Relaxed structures from a DFT study of Si on Mg's site in MgAl2O4 (Fd-3m)

They can include metastable forms and reference structures, such as a clean host or a free molecule. Learned potentials proposed many of the starting structures, and made any amorphous part.

A periodic cell (Al24Mg11O48Si, charge +2), relaxed in r2SCAN:
84
Lattice="-8.0847 -4.0424 4.0424 -4.0424 4.0424 8.0847 -4.0424 8.0847 -4.0424" pbc="T T T"
Al -4.016 5.995 -2.042
O -5.89 6.213 -1.949
O -4.106 6.224 -0.172
O -5.895 8.003 -0.165
Al -2.061 1.989 0.02
Al -8.035 4.069 0.015
Al -6.032 6.081 -0.025
O -3.935 1.901 0.115
O -10.149 4.077 0.052
O -6.15 4.176 0.089
O -7.957 5.969 0.089
Mg -7.094 1.009 1.027
Si -11.114 5.051 1.009
Mg -7.068 9.091 1.005
O -3.939 0.107 1.91
O -10.207 1.874 1.917
O -2.125 1.901 1.906
O -7.967 4.169 1.895
O -6.148 5.971 1.879
Al -2.064 0.016 1.995
Al -4.054 2.022 2.022
Al -6.038 4.047 2.011
O -12.073 4.081 1.976
O -10.148 6.022 1.97
Al -8.033 6.05 1.987
O -5.96 2.141 2.122
O -4.139 3.935 2.109
O -8.239 7.924 2.097
O -8.167 -0.174 2.18
Mg -5.063 -1 3.02
Mg -9.093 3.048 3.03
Mg -5.032 7.053 3.027
O -4.149 2.131 3.928
O -5.947 3.953 3.917
O -8.248 6.137 3.875
O -10.026 7.923 3.883
O -9.942 -0.174 3.955
Al -6.061 2.047 4.031
Al -4.039 4.037 4.02
Al -8.096 8.043 4.026
O -8.037 -2.073 4.085
Al -8.065 0.052 4.057
O -7.976 1.93 4.147
Al -12.107 4.07 4.087
Al -10.135 6.05 4.094
O -7.974 9.959 4.149
O -6.178 0.118 4.151
O -10.227 4.169 4.156
O -12.032 5.97 4.167
O -6.175 8.144 4.157
Mg -11.095 1.008 5.029
Mg -7.072 5.055 5.05
Mg -11.118 9.091 5.055
O -7.97 0.118 5.944
O -6.177 1.929 5.945
O -7.965 8.143 5.948
Al -6.083 0.055 6.038
O -3.924 4.145 5.953
O -12.033 4.176 5.972
O -10.243 5.97 5.976
Al -8.091 2.048 6.062
Al -10.111 4.046 6.086
Al -12.148 6.08 6.092
Al -6.044 8.035 6.077
O -10.001 2.141 6.162
O -8.205 3.953 6.176
O -5.899 6.127 6.223
O -14.072 6.213 6.232
O -12.288 8.003 6.228
Mg -9.101 -1 7.059
Mg -5.053 3.029 7.069
Mg -9.095 7.053 7.092
O -8.194 2.13 7.973
O -10.013 3.935 7.984
O -12.294 6.224 8.015
Al -10.101 2.022 8.069
Al -8.102 4.037 8.084
Al -14.166 5.999 8.108
O -10.212 0.108 8.183
O -12.008 1.901 8.187
O -6.169 4.145 8.198
O -10.217 1.9 9.998
Al -10.127 0.015 10.055
Al -12.102 1.988 10.061

A periodic cell (Al24Mg11O48Si), relaxed in r2SCAN with forces of up to 0.14 eV/Å left:
84
Lattice="-8.0847 -4.0424 4.0424 -4.0424 4.0424 8.0847 -4.0424 8.0847 -4.0424" pbc="T T T"
Al -4.031 6.001 -2.023
O -5.919 6.198 -1.93
O -4.138 6.197 -0.136
O -5.935 7.993 -0.137
Al -2.076 2 0.012
O -9.994 4.032 -0.009
Al -8.074 4.076 0.017
Al -6.057 6.08 0.001
O -3.972 1.92 0.122
O -6.174 4.167 0.093
O -7.952 5.972 0.093
Si -11.63 4.538 0.497
Mg -7.095 1.014 1.025
Mg -7.08 9.103 1.008
O -3.987 0.104 1.938
O -10.207 1.89 1.921
O -2.149 1.894 1.901
O -7.96 4.159 1.907
O -6.168 5.959 1.892
Al -10.085 -0.029 2.043
Al -2.09 -0.003 2.016
Al -4.076 2.016 2.021
Al -6.068 4.054 2.015
Al -8.124 6.059 2.007
Al -10.098 8.072 2.03
O -5.971 2.144 2.128
O -4.153 3.938 2.099
O -12.139 4.031 2.134
O -9.998 6.182 2.13
O -8.175 7.966 2.136
O -8.176 -0.147 2.162
Mg -9.107 3.068 3.021
Mg -5.052 7.062 3.008
Mg -5.103 -1.033 3.065
O -4.146 2.134 3.91
O -5.948 3.947 3.913
O -8.186 6.15 3.942
O -8.085 -1.908 4.043
O -9.966 -0.146 3.952
Al -4.032 4.041 3.984
Al -10.121 6.059 4.004
O -9.992 7.966 3.953
Al -8.052 0.027 4.076
Al -6.055 2.044 4.061
Al -12.111 4.076 4.054
Al -8.077 8.024 4.051
O -6.163 0.149 4.163
O -7.977 1.935 4.151
O -10.221 4.159 4.168
O -12.035 5.972 4.176
O -6.135 8.144 4.182
O -7.962 9.867 4.166
Mg -11.103 1.014 5.033
Mg -11.12 9.103 5.048
Mg -7.062 5.036 5.066
O -3.925 4.14 5.828
O -7.965 0.149 5.965
O -6.153 1.945 5.975
O -12.035 4.167 5.954
O -10.236 5.959 5.96
O -7.946 8.144 5.993
Al -8.067 2.044 6.072
Al -10.113 4.054 6.059
Al -12.127 6.08 6.071
O -9.999 2.144 6.157
O -8.215 3.947 6.18
O -5.912 6.134 6.216
O -14.059 6.198 6.209
O -12.265 7.993 6.193
Mg -9.063 -1.032 7.025
Mg -4.991 3.08 7.136
Mg -9.119 7.062 7.076
O -8.217 2.135 7.982
O -10.029 3.938 7.974
O -12.264 6.197 7.99
O -10.189 0.104 8.141
Al -10.107 2.016 8.052
Al -8.143 4.041 8.096
Al -14.151 6 8.097
O -12.005 1.92 8.156
O -6.299 4.14 8.202
Al -10.112 -0.003 10.037
O -10.226 1.894 9.979
Al -12.116 2 10.052

A periodic cell (Al24Mg11O48Si, charge +1, atomic moments summing to 0.6 μB), relaxed in r2SCAN with forces of up to 0.28 eV/Å left:
84
Lattice="-8.0847 -4.0424 4.0424 -4.0424 4.0424 8.0847 -4.0424 8.0847 -4.0424" pbc="T T T"
Al -4.031 6.007 -2.02
O -5.928 6.177 -1.923
O -4.127 6.192 -0.123
O -5.909 7.999 -0.144
Al -2.037 1.99 -0.004
Al -8.082 4.097 0.048
Al -6.039 6.072 -0.01
O -3.929 1.895 0.097
O -10.21 4.146 0.131
O -6.169 4.166 0.104
O -7.944 5.981 0.106
Mg -7.09 1.023 1.006
Mg -7.053 9.112 1.014
Si -11.249 5.197 1.156
O -3.933 0.09 1.9
O -10.21 1.874 1.938
O -2.148 1.886 1.89
O -7.95 4.169 1.923
O -6.148 5.967 1.899
Al -2.042 -0.008 1.999
Al -4.045 2.007 2.008
O -12.124 3.899 2.026
Al -6.038 4.043 2.013
O -9.967 6.081 2.018
Al -8.033 6.067 2.012
O -8.173 -0.142 2.138
O -5.948 2.132 2.115
O -4.136 3.923 2.103
O -8.201 7.964 2.122
Mg -5.058 -1.018 3.022
Mg -9.099 3.053 3.026
Mg -5.039 7.065 3.037
O -8.064 -2.028 3.904
O -9.943 -0.164 3.942
O -4.14 2.122 3.916
O -5.933 3.941 3.914
O -8.217 6.161 3.917
O -10.019 7.942 3.9
Al -8.054 0.03 4.033
Al -6.049 2.037 4.026
Al -4.017 4.027 4.006
Al -8.085 8.062 4.039
O -6.162 0.117 4.14
O -7.965 1.929 4.129
Al -12.116 4.057 4.079
Al -10.119 6.063 4.086
O -10.226 4.173 4.161
O -12.027 5.968 4.211
O -6.17 8.175 4.159
O -7.986 9.961 4.161
Mg -11.086 0.997 5.037
Mg -7.062 5.046 5.044
Mg -11.134 9.083 5.06
O -7.954 0.143 5.927
O -6.156 1.931 5.937
O -3.922 4.142 5.921
Al -6.059 0.04 6.04
Al -8.074 2.042 6.046
O -12.031 4.178 5.983
O -10.239 5.974 5.987
O -7.967 8.157 5.96
Al -10.109 4.051 6.082
Al -12.152 6.09 6.109
Al -6.045 8.051 6.067
O -9.989 2.143 6.153
O -8.198 3.946 6.167
O -5.916 6.145 6.184
O -14.081 6.238 6.256
O -12.304 8.018 6.253
Mg -9.036 -1.063 7
Mg -5.03 3.032 7.067
Mg -9.095 7.066 7.096
O -8.185 2.13 7.959
O -10.004 3.933 7.974
O -12.311 6.249 8.032
Al -10.088 2.007 8.054
Al -8.09 4.033 8.077
Al -14.19 6.054 8.138
O -10.182 0.083 8.158
O -11.997 1.895 8.166
O -6.161 4.139 8.187
O -10.202 1.906 9.963
Al -12.1 2 10.048
Al -10.134 0.031 10.066

A periodic cell (Al24Mg11O48Si), relaxed in r2SCAN with forces of up to 0.15 eV/Å left:
84
Lattice="-8.0847 -4.0424 4.0424 -4.0424 4.0424 8.0847 -4.0424 8.0847 -4.0424" pbc="T T T"
Al -4.047 6.027 -2.025
O -5.965 6.15 -1.91
O -10.04 3.958 -0.247
O -4.134 6.186 -0.135
O -5.97 7.964 -0.108
Al -1.989 1.961 0.05
Al -8.073 4.055 -0.021
Al -6.062 6.065 -0.011
O -3.929 1.906 0.11
O -6.165 4.166 0.087
O -7.984 5.964 0.097
Mg -7.102 1.001 1.035
Mg -7.085 9.109 0.986
Si -10.855 4.782 1.266
O -3.974 0.101 1.912
O -10.207 1.823 1.917
O -2.163 1.894 1.928
O -7.925 4.18 1.885
O -6.162 5.974 1.888
Al -2.096 -0.021 2.027
Al -4.062 2.027 2.011
Al -6.054 4.06 1.999
Al -8.07 6.09 2.003
O -5.962 2.149 2.109
O -4.151 3.947 2.103
O -12.369 3.958 2.083
O -10.032 6.328 2.089
O -8.178 8.005 2.139
O -8.15 -0.188 2.192
Mg -9.189 3.139 2.933
Mg -5.097 -1.016 3.042
Mg -5.041 7.062 3.022
O -4.167 2.146 3.912
O -5.952 3.961 3.909
O -8.209 6.166 3.913
O -9.984 8.005 3.945
O -9.93 -0.188 3.973
Al -6.089 2.064 4.018
Al -4.045 4.047 4.014
Al -12.144 4.055 4.049
Al -8.075 8.071 4.048
O -8.021 -2.094 4.101
Al -8.045 0.007 4.077
O -8.007 1.956 4.115
O -12.026 5.964 4.139
Al -10.12 6.09 4.052
O -6.167 0.165 4.151
O -10.238 4.18 4.197
O -6.158 8.15 4.166
O -7.962 9.981 4.161
Mg -11.087 1.002 5.021
Mg -11.138 9.109 5.038
Mg -7.064 5.062 5.057
O -6.18 1.97 5.942
O -3.92 4.123 5.917
O -7.971 0.165 5.955
Al -8.105 2.064 6.033
O -12.036 4.166 5.957
O -10.235 5.974 5.96
O -7.957 8.15 5.965
Al -6.053 0.094 6.07
Al -10.123 4.06 6.067
Al -12.134 6.065 6.06
Al -6.036 8.03 6.086
O -10.014 2.149 6.16
O -8.213 3.962 6.169
O -5.887 6.114 6.235
O -14.033 6.151 6.158
O -12.231 7.964 6.153
Mg -9.08 -1.016 7.025
Mg -5.033 3.051 7.09
Mg -9.101 7.061 7.082
O -8.211 2.146 7.955
O -10.02 3.947 7.971
O -12.258 6.186 7.989
O -10.21 0.101 8.148
Al -10.112 2.027 8.06
Al -8.108 4.047 8.076
Al -14.148 6.027 8.077
O -12.013 1.906 8.193
O -6.206 4.124 8.203
Al -10.096 -0.02 10.026
O -10.194 1.894 9.96
Al -12.072 1.961 10.134

A periodic cell (Al52Mg25O104Si, charge +2), relaxed in r2SCAN:
182
Lattice="12.1271 4.0424 0 4.0424 0 12.1271 0 -12.1271 4.0424" pbc="T T T"
Mg 9.123 1.018 1.008
O 10.025 -2.168 1.932
O 1.909 -2.136 1.904
O 4.159 0.104 1.908
O 12.241 0.093 1.904
Al 2.029 -4.067 2.023
Al 8.106 -2.038 2.033
Al 6.1 -0.015 2.024
Al 12.15 1.967 1.997
O 3.928 -4.157 2.129
O 6.189 -1.917 2.129
O 8.008 -0.115 2.127
O 10.279 2.19 2.094
Mg 7.054 -5.058 3.034
Mg 3.036 -1.019 3.036
Mg 11.122 -1.016 3.033
O 6.163 -8.204 3.938
O 3.926 -5.956 3.936
O 2.126 -4.145 3.929
O 7.997 -1.915 3.935
O 6.192 -0.107 3.924
O 12.056 2.19 3.871
Al 8.064 -8.088 4.038
Al 2.027 -6.045 4.043
O 10.278 -4.214 3.972
Al 4.047 -4.04 4.043
Al 6.075 -2.024 4.045
Al 8.108 0.003 4.033
Al 10.128 2.037 4.027
Al 10.058 -6.085 4.068
O 12.176 -6.114 4.089
Al 12.149 -3.997 4.069
O 4.158 -2.128 4.148
O 10.028 0.135 4.135
O 8.229 1.928 4.125
O 4.154 -10.228 4.156
O 1.907 -7.979 4.161
O 9.999 -7.97 4.158
O 8.183 -6.174 4.159
O 5.955 -3.931 4.155
O 12.24 -2.124 4.162
O 1.905 0.112 4.151
Mg 5.043 1.004 5.027
Mg 13.134 1.028 5.045
Si 1.012 -11.121 5.053
Mg 5.034 -7.087 5.058
Mg 9.108 -3.049 5.055
O 8.214 0.125 5.935
O 10.021 1.935 5.929
O 1.976 -10.157 6.017
O 5.967 -10.227 5.951
Al 4.092 -10.135 6.042
Al 10.06 -8.062 6.043
Al 1.998 -8.039 6.046
O 8.186 -7.971 5.953
O 12.174 -8.04 6.018
O 1.907 -6.165 5.958
O 9.996 -6.174 5.956
O 4.149 -3.928 5.951
O 12.236 -3.934 5.958
O 5.957 -2.127 5.951
Al 8.099 2.029 6.044
O 3.872 -8.261 6.137
Al 8.06 -6.055 6.075
Al 6.056 -4.037 6.066
Al 4.046 -2.024 6.059
Al 12.117 -1.998 6.077
Al 10.115 0.014 6.061
Al 14.148 4.034 6.086
O 6.157 -5.957 6.174
O 7.972 -4.151 6.183
O 2.129 -1.907 6.176
O 10.212 -1.906 6.174
O 3.928 -0.107 6.164
O 12.019 -0.096 6.175
Mg 7.088 -1.003 7.047
Mg 7.077 -9.1 7.07
Mg 3.03 -5.036 7.074
Mg 11.099 -5.037 7.094
O 3.871 -10.037 7.913
O 2.093 -8.259 7.917
O 10.276 -8.16 7.915
O 7.967 -5.957 7.98
O 6.162 -4.153 7.983
O 3.936 -1.909 7.975
O 12.01 -1.911 7.98
O 10.209 -0.101 7.978
Al 1.997 -10.13 8.134
Al 4.025 -8.105 8.064
Al 12.147 -8.063 8.133
Al 6.048 -6.071 8.077
Al 8.069 -4.035 8.1
Al 10.093 -2.007 8.096
Al 4.043 -0.01 8.064
Al 12.126 0.005 8.095
Al 14.15 2.014 8.092
O 5.926 -7.997 8.165
O 4.126 -6.203 8.172
O 12.235 -6.174 8.197
O 9.98 -3.918 8.213
O 8.173 -2.11 8.219
O 5.959 0.109 8.177
O 14.038 0.107 8.201
O 12.241 1.911 8.204
Mg 9.11 -7.077 9.084
Mg 5.053 -3.022 9.109
Mg 13.138 -3.047 9.082
Mg 9.082 1.009 9.109
O 4.133 -8.007 9.963
O 12.235 -7.973 10.009
O 5.936 -6.197 9.978
O 14.032 -6.178 10.007
O 8.171 -3.913 10.02
O 9.974 -2.112 10.022
O 4.161 0.109 9.996
O 12.242 0.104 10.005
O 14.045 1.903 10.004
Al 6.057 -8.098 10.084
Al 4.032 -6.087 10.093
Al 12.115 -6.057 10.133
Al 10.097 -4.032 10.124
Al 8.07 -2.009 10.123
Al 6.048 0.018 10.053
Al 14.149 -0.014 10.107
Al 12.134 2.015 10.108
O 6.176 -10.004 10.185
O 7.976 -8.196 10.196
O 10.212 -5.949 10.22
O 3.937 -4.171 10.214
O 12.019 -4.151 10.226
O 14.257 -1.935 10.217
O 10.218 2.125 10.222
O 6.139 -1.855 10.274
O 7.919 -0.079 10.276
Mg 3.033 -9.104 11.116
Mg 11.119 -9.097 11.137
Mg 7.063 -5.085 11.105
Mg 11.146 -1.027 11.129
Mg 15.156 3.025 11.112
O 7.978 -10.002 12.002
O 6.167 -8.207 12
O 14.263 -8.193 12.029
O 3.938 -5.989 12.016
O 12.018 -5.958 12.035
O 10.213 -4.149 12.03
O 14.268 -0.131 12.025
O 12.029 2.133 12.024
Al 6.075 -10.107 12.093
Al 8.085 -8.087 12.117
Al 10.098 -6.066 12.136
Al 4.041 -4.081 12.116
Al 12.132 -4.054 12.145
Al 6.044 -2.078 12.145
Al 14.159 -2.047 12.134
O 7.917 -1.858 12.053
Al 8.139 0.013 12.149
Al 10.128 2.018 12.121
O 4.16 -10.223 12.225
O 9.992 -7.977 12.238
O 8.187 -6.181 12.236
O 5.953 -3.954 12.234
O 4.157 -2.141 12.237
O 6.018 0.042 12.174
O 10.016 0.102 12.24
O 14.058 -3.966 12.267
O 12.258 -2.154 12.257
Mg 5.056 -7.105 13.149
Mg 9.083 -3.022 13.14
Mg 13.148 -7.073 13.159
O 5.957 -10.223 14.034
O 8.188 -7.984 14.034
O 9.989 -6.181 14.043
Al 4.07 -10.132 14.101
Al 10.1 -8.089 14.145
Al 8.085 -6.073 14.147
O 12.264 -3.96 14.066
Al 14.167 -4.068 14.168
O 3.972 -8.261 14.322
O 12.017 -8.195 14.267
O 6.168 -5.968 14.264
O 14.322 -5.994 14.322
Mg 7.08 -9.094 15.157

A periodic cell (Al52Mg25O104Si), relaxed in r2SCAN:
182
Lattice="12.1271 4.0424 0 4.0424 0 12.1271 0 -12.1271 4.0424" pbc="T T T"
Al 6.055 2.009 0.005
Mg 9.106 1.011 0.995
O 1.901 -2.158 1.899
O 10.007 -2.163 1.92
O 4.173 0.094 1.921
O 12.245 0.057 1.93
Al 2.027 -4.08 2.025
Al 8.093 -2.036 2.025
Al 6.072 -0.003 2.022
Al 12.131 1.952 2.003
O 3.933 -4.166 2.128
O 6.185 -1.922 2.129
O 7.993 -0.119 2.125
O 10.246 2.156 2.1
Mg 7.044 -5.052 3.022
Mg 3.005 -0.998 3.008
Mg 11.114 -1.039 3.042
O 6.148 -8.202 3.932
O 3.937 -5.956 3.933
O 2.13 -4.163 3.932
O 10.241 -4.196 3.947
O 7.99 -1.92 3.932
O 6.194 -0.115 3.93
O 12.031 2.147 3.891
Al 8.024 -8.085 4.046
Al 10.043 -6.083 4.048
O 12.126 -5.968 4.041
Al 4.041 -4.045 4.037
Al 6.063 -2.023 4.036
Al 8.101 -0.004 4.032
Al 10.122 2.027 4.031
O 9.863 -7.981 4.149
Al 2.03 -6.074 4.058
Al 12.157 -4.042 4.076
O 5.948 -3.929 4.15
O 4.142 -2.13 4.132
O 10.016 0.118 4.139
O 8.216 1.915 4.132
O 4.165 -10.225 4.15
O 1.921 -7.967 4.156
O 8.149 -6.153 4.163
O 12.238 -2.142 4.161
O 1.911 0.103 4.163
Si 0.49 -11.644 4.53
Mg 5.058 1.004 5.036
Mg 13.135 1.012 5.04
Mg 5.043 -7.076 5.062
Mg 9.109 -3.048 5.052
O 9.975 -6.184 5.946
O 4.145 -3.934 5.945
O 5.949 -2.131 5.941
O 8.213 0.113 5.937
O 10.015 1.918 5.938
O 5.949 -10.231 5.953
Al 10.039 -8.085 6.048
O 8.146 -7.966 5.977
O 1.913 -6.181 5.961
O 12.232 -3.92 5.969
Al 4.03 -2.03 6.043
Al 8.1 2.022 6.047
Al 3.999 -10.121 6.06
Al 2.018 -8.133 6.065
Al 8.055 -6.056 6.072
Al 6.053 -4.035 6.065
Al 12.138 -2.024 6.075
O 3.931 -0.116 6.147
Al 10.118 0.002 6.06
Al 14.141 4.04 6.053
O 2.129 -10.005 6.174
O 3.938 -8.198 6.176
O 12.12 -8.095 6.162
O 6.158 -5.941 6.18
O 7.97 -4.144 6.18
O 2.122 -1.916 6.168
O 10.216 -1.908 6.173
O 12.023 -0.108 6.176
Mg 7.093 -1.021 7.041
Mg 7.047 -9.112 7.081
Mg 3.028 -5.056 7.074
Mg 11.127 -5.073 7.059
O 10.236 -8.186 7.933
O 3.936 -1.92 7.947
Al 2.013 -10.115 8.042
O 3.938 -9.999 7.98
O 2.131 -8.196 7.983
O 7.971 -5.946 7.981
O 6.168 -4.142 7.981
O 12.014 -1.905 7.985
O 10.215 -0.106 7.976
Al 4.047 -0.003 8.021
Al 4.038 -8.095 8.076
Al 12.149 -8.061 8.089
Al 6.054 -6.061 8.087
Al 8.081 -4.037 8.09
Al 10.107 -2.02 8.088
Al 12.133 0.004 8.094
O 5.981 0.112 8.143
Al 14.157 2.023 8.093
O 5.953 -7.972 8.191
O 4.15 -6.176 8.191
O 12.226 -6.169 8.212
O 9.997 -3.935 8.194
O 8.19 -2.123 8.206
O 14.044 0.11 8.205
O 12.246 1.911 8.207
Mg 9.107 -7.077 9.08
Mg 5.032 -3.03 9.103
Mg 13.133 -3.041 9.092
Mg 9.085 1.003 9.103
O 4.152 0.099 9.859
O 4.157 -7.982 9.986
O 12.224 -7.982 9.991
O 5.953 -6.182 9.992
O 14.029 -6.181 9.988
O 8.189 -3.923 10.003
O 9.99 -2.128 10.006
Al 6.053 -0.004 10.038
O 12.246 0.109 10.006
O 14.059 1.921 10.017
Al 6.068 -8.087 10.091
Al 4.037 -6.084 10.095
Al 12.13 -6.065 10.108
Al 10.106 -4.045 10.11
Al 8.082 -2.015 10.116
Al 14.157 -0.002 10.116
Al 12.137 2.023 10.118
O 6.19 -9.997 10.186
O 7.986 -8.197 10.203
O 10.211 -5.955 10.22
O 3.936 -4.187 10.216
O 12.015 -4.154 10.227
O 6.148 -1.889 10.241
O 14.254 -1.93 10.219
O 7.94 -0.105 10.237
O 10.214 2.117 10.217
Mg 3.022 -9.095 11.083
Mg 11.123 -9.103 11.127
Mg 7.088 -5.082 11.106
Mg 11.132 -1.021 11.123
Mg 15.211 3.079 11.167
O 7.984 -10.004 12.001
O 6.18 -8.205 12.002
O 14.254 -8.194 11.994
O 3.932 -5.998 12.019
O 12.016 -5.966 12.024
O 10.211 -4.159 12.026
O 7.939 -1.9 12.029
O 14.255 -0.15 12.028
O 11.996 2.123 12.026
Al 6.075 -10.109 12.089
Al 8.087 -8.096 12.122
Al 10.102 -6.076 12.13
Al 4.046 -4.114 12.13
Al 12.126 -4.06 12.137
Al 6.049 -2.094 12.127
Al 14.147 -2.05 12.127
O 6.166 -0.016 12.122
O 4.166 -10.199 12.186
O 9.992 -7.987 12.235
O 8.195 -6.191 12.238
O 5.975 -3.988 12.243
O 4.148 -2.272 12.23
O 12.241 -2.154 12.246
Al 8.094 0.014 12.156
O 9.998 0.091 12.235
O 14.044 -3.963 12.25
Mg 5.061 -7.107 13.147
Mg 13.143 -7.094 13.145
Mg 9.085 -3.029 13.138
O 5.948 -10.232 14.015
O 8.18 -8.001 14.039
O 9.986 -6.19 14.038
O 12.249 -3.957 14.05
Al 4.05 -10.127 14.081
Al 10.089 -8.104 14.144
Al 8.081 -6.085 14.151
Al 14.16 -4.062 14.159
O 3.948 -8.242 14.284
O 11.993 -8.196 14.256
O 6.175 -5.979 14.266
O 14.291 -5.99 14.289
Mg 7.052 -9.126 15.181

A periodic cell (Al24Mg11O48Si), relaxed in r2SCAN:
84
Lattice="-8.0847 -4.0424 4.0424 -4.0424 4.0424 8.0847 -4.0424 8.0847 -4.0424" pbc="T T T"
Al -4.049 6.033 -2.015
O -5.965 6.16 -1.904
O -9.951 3.882 -0.157
O -4.157 6.16 -0.097
O -5.963 7.968 -0.101
Al -2.051 2.028 -0.014
Al -8.056 4.031 -0.009
Al -6.062 6.059 0.002
O -3.945 1.905 0.109
O -6.164 4.147 0.111
O -7.97 5.946 0.114
Mg -7.061 1.01 1.004
Si -11.113 5.055 1.018
Mg -7.074 9.099 1.004
O -3.949 0.1 1.916
O -10.219 1.908 1.904
O -2.14 1.903 1.906
O -7.965 4.153 1.908
O -6.163 5.95 1.913
Al -2.052 -0.012 2.027
Al -4.046 2.016 2.021
Al -6.058 4.038 2.021
Al -8.053 6.071 2.032
O -8.2 -0.093 2.107
O -5.952 2.13 2.131
O -4.151 3.926 2.128
O -8.177 7.989 2.134
O -12.281 3.879 2.173
O -9.937 6.223 2.184
Mg -5.069 -1.028 3.044
Mg -9.105 3.042 3.017
Mg -5.051 7.073 3.031
O -8.257 -1.856 3.864
O -10.014 -0.095 3.922
O -4.153 2.129 3.928
O -5.948 3.93 3.928
O -8.176 6.18 3.948
O -9.988 7.989 3.943
Al -8.095 0.029 4.026
Al -6.063 2.025 4.04
Al -4.038 4.037 4.033
Al -8.081 8.087 4.041
O -7.977 1.927 4.146
Al -12.132 4.032 4.068
Al -10.091 6.072 4.068
O -6.171 8.189 4.147
O -6.176 0.119 4.152
O -10.215 4.153 4.158
O -12.009 5.948 4.152
O -7.97 9.993 4.153
Mg -7.073 5.038 5.049
Mg -11.119 9.098 5.048
Mg -11.118 1.009 5.061
O -7.969 0.118 5.945
O -3.925 4.152 5.939
O -6.168 1.928 5.955
O -12.013 4.147 5.96
O -10.209 5.95 5.959
O -7.976 8.188 5.952
Al -6.051 0.031 6.069
Al -8.083 2.025 6.06
Al -10.103 4.038 6.064
Al -12.121 6.06 6.059
Al -6.066 8.086 6.057
O -9.993 2.13 6.169
O -8.195 3.931 6.174
O -14.027 6.161 6.158
O -5.972 6.178 6.151
O -12.222 7.968 6.161
Mg -9.078 -1.027 7.053
Mg -5.039 3.047 7.083
Mg -9.093 7.073 7.072
O -8.194 2.128 7.97
O -9.994 3.926 7.971
O -12.221 6.159 7.965
Al -10.1 2.015 8.075
Al -8.089 4.034 8.085
Al -14.138 6.035 8.074
O -10.207 0.1 8.174
O -12.013 1.906 8.178
O -6.183 4.152 8.195
O -10.216 1.903 9.982
Al -10.094 -0.011 10.071
Al -12.136 2.029 10.07

A periodic cell (Al24Mg11O48Si, charge +2), relaxed in HSE06 with forces of up to 0.11 eV/Å left:
84
Lattice="-8.0847 -4.0424 4.0424 -4.0424 4.0424 8.0847 -4.0424 8.0847 -4.0424" pbc="T T T"
Al -4.014 5.996 -2.043
O -5.888 6.212 -1.951
O -4.105 6.225 -0.172
O -5.894 8.004 -0.166
Al -2.06 1.987 0.024
Al -8.037 4.072 0.015
Al -6.029 6.082 -0.027
O -3.934 1.901 0.114
O -10.151 4.079 0.055
O -6.152 4.177 0.089
O -7.949 5.969 0.09
Mg -7.093 1.008 1.028
Si -11.113 5.052 1.009
Mg -7.071 9.092 1.003
O -3.938 0.106 1.911
O -10.206 1.869 1.917
O -2.129 1.899 1.907
O -7.962 4.17 1.894
O -6.149 5.971 1.877
Al -2.063 0.015 1.994
Al -4.053 2.021 2.02
Al -6.038 4.049 2.011
O -12.069 4.083 1.973
O -10.151 6.02 1.968
Al -8.034 6.05 1.985
O -5.958 2.144 2.123
O -4.141 3.934 2.111
O -8.242 7.924 2.098
O -8.168 -0.175 2.183
Mg -5.065 -1.005 3.024
Mg -9.098 3.054 3.025
Mg -5.032 7.053 3.027
O -4.153 2.133 3.925
O -5.945 3.951 3.916
O -8.249 6.136 3.874
O -10.025 7.924 3.881
O -9.939 -0.175 3.955
Al -6.063 2.047 4.032
Al -4.037 4.038 4.019
Al -8.096 8.04 4.026
O -8.035 -2.075 4.087
Al -8.061 0.052 4.061
O -6.177 0.123 4.149
O -7.979 1.932 4.144
Al -12.107 4.072 4.085
Al -10.137 6.051 4.092
O -10.229 4.171 4.16
O -12.032 5.969 4.174
O -6.175 8.144 4.158
O -7.973 9.952 4.15
Mg -11.094 1.008 5.029
Mg -7.072 5.055 5.05
Mg -11.119 9.092 5.052
O -7.973 0.121 5.944
O -6.175 1.931 5.947
O -3.924 4.145 5.948
O -7.964 8.143 5.948
Al -6.088 0.055 6.035
O -12.034 4.177 5.971
O -10.246 5.971 5.975
Al -8.089 2.046 6.06
Al -10.112 4.049 6.085
Al -12.151 6.081 6.094
Al -6.044 8.033 6.078
O -9.999 2.144 6.164
O -8.207 3.951 6.178
O -5.896 6.126 6.226
O -14.074 6.213 6.234
O -12.289 8.004 6.228
Mg -9.098 -1.005 7.057
Mg -5.047 3.03 7.075
Mg -9.095 7.053 7.091
O -8.197 2.133 7.97
O -10.012 3.933 7.981
O -12.295 6.225 8.017
Al -10.102 2.021 8.069
Al -8.102 4.037 8.086
Al -14.167 5.998 8.109
O -10.212 0.106 8.184
O -12.008 1.901 8.188
O -6.174 4.146 8.199
O -10.216 1.898 9.992
Al -10.128 0.015 10.057
Al -12.098 1.987 10.062
